Simulation summary

| Formula | Space group | System | measured | Method | Cell volume per atom [Å³ per atom] |
|---|---|---|---|---|---|
| Y4CdAs4S | R3m | - | - | GGA-PBE | 32.6 |
| TiTaC2 | Pmmn | uniaxially strained by +0.8% along [100] | - | r²SCAN+SOC | 10.7 |
| ordered Ta0.5Nb0.5C | P-6 | -1.6% (0001) biaxial strain | - | PET-MAD-S 1.6 (machine-learned potential) | 12.0 |
| CaB2PtO6 | R-3 | +1% (10-10) biaxial strain | - | GGA-PBE | 11.1 |
| LaAl2Ga2 | P-3m1 | - | - | GGA-PBE | 23.2 |
| rock-salt CsF | Fm-3m | at 1 GPa | CsF (Fm-3m) at ambient pressure: volume 27.11 Å³/atom (diffraction) | SevenNet-0 (machine-learned potential) | 27.3 |
| Al2Mo | Fmmm | - | - | GGA-PBEsol | 15.3 |
| cubic CaF2 | - | -1.2% (001) biaxial strain | unstrained CaF2 (Fm-3m): volume 13.59 Å³/atom (diffraction) | GGA-PBEsol | 13.0 |
| tetragonal BaTiO3 | - | - | volume 12.86 Å³/atom (diffraction) | GGA-PBE | 13.4 |
| B2 TaW | - | - | - | GGA-PBEsol | 16.6 |
| TaAs | I4_1md | - | - | GGA-PBEsol | 17.1 |
| TiNbRu2 | Fm-3m | pressurized to 10 GPa | - | r²SCAN | 14.6 |
| Co3Ni5Si8 | Pm | - | - | SevenNet-l3i5 (machine-learned potential) | 12.1 |
| ZnO | F-43m | +1.5% (111) biaxial strain | unstrained ZnO (P63mc): volume 11.90 Å³/atom (293 K, diffraction) | GGA-PBEsol | 12.0 |
| L12 AuCu3 | Pm-3m | - | volume 13.08 Å³/atom (diffraction) | GGA-PBE | 13.7 |
| InGaAlSb3 | P3m1 | - | - | PET-MAD-S 1.6+D3(BJ) (machine-learned potential) | 30.6 |
| NiGa4 | I4/mmm | - | - | r²SCAN | 16.7 |
| Ga2AlN3 | C2/m | - | - | GGA-PBE | 9.3 |
| Ti4Ni4GeSi3 | Pm | - | - | MACE-MPA-0 (machine-learned potential) | 13.5 |
| ordered Al0.5In0.5N | R-3m | uniaxially strained by +2.25% along [0001] | - | PET-OMat-S (machine-learned potential) | 10.9 |
| ordered Sn0.4Si0.6C | R3m | - | - | rev-vdW-DF2 | 13.3 |
| NaLaSn2O6 | I-42m | - | - | r²SCAN | 12.9 |
| rock-salt BaSe | Fm-3m | at 1.5 GPa | BaSe (Fm-3m) at ambient pressure: volume 35.94 Å³/atom (diffraction) | PET-MAD-S 1.6+D3(BJ) (machine-learned potential) | 34.8 |
| wurtzite SiC | - | - | volume 10.34 Å³/atom (diffraction) | optB88-vdW | 10.7 |